Calculated properties

1. cobalt oxide Co3O4 (space group Cmmm): r2SCAN maximum magnetic moment on an individual atom 2.34 Bohr magnetons, saturation magnetic polarisation J_s 0.00 T; vs measured: Co3O4 (spinel, Fd-3m): ordered moment 3.26 μB (for Co, 4.2 K, Co2+ on tetrahedral A sites)
2. Y2Mn3Ru intermetallic (space group P63/mmc): r2SCAN atomic volume 18.8 A^3/atom
3. AgBa2O2Cl (space group R-3m): DD-r2SCANH with spin-orbit coupling DD-r2SCANH minimum direct gap minus fundamental gap 0.01 eV
4. Pt2NpGeSi (space group P4/nmm): r2SCAN ΔH_f -0.92 eV per atom
5. thallium strontium molybdenum oxide Tl2SrMoO5 (space group I4mm): r2SCAN crystallographic density D_x 6.94 g/cc, decomposition energy (negative if stable) 120 meV atom⁻¹, cohesive energy per atom 4.81 eV per atom
6. cadmium iodide CdI2 (space group R-3m): HSE06+D3 calculated smallest direct gap 3.36 eV, crystallographic density D_x 5.93 g/cc; vs measured: CdI2 (P63mc): smallest direct gap 3.8 eV (at an unstated temperature, by optical reflectivity, on a single crystal); CdI2 (α): density 5.67 g/cm³
7. Na7Sb6S13 (space group R-3): r2SCAN total magnetic moment per atom 0.00 μ_B/atom
8. manganese chromium iodide MnCrI4 (space group P-1): r2SCAN+U maximum magnetic moment on an individual atom 4.62 Bohr magnetons, saturation magnetic polarisation J_s 0.00 T, magnetic energy difference ΔE = E_other − E_FM (lowest-energy other order) -1 meV per magnetic atom
9. iron oxide Fe2O3 (space group P42/m), transition: Néel: r2SCAN+U fit to orders, mean field Néel temperature in the mean-field approximation from a fit to the energies of magnetic configurations 979 K
10. thallium niobium oxide Tl3NbO4 (space group Imm2): HSE06 calculated band gap 3.16 eV
11. KZnP (space group P63/mmc): HSEsol total magnetic moment per atom 0.00 μ_B/atom
12. TiMnPt intermetallic (space group P21/m): r2SCAN crystallographic density D_x 10.65 g/cc, decomposition energy (negative if stable) 76 meV atom⁻¹, cohesive energy per atom 5.16 eV per atom, density of states at the Fermi level 0.55 per eV per atom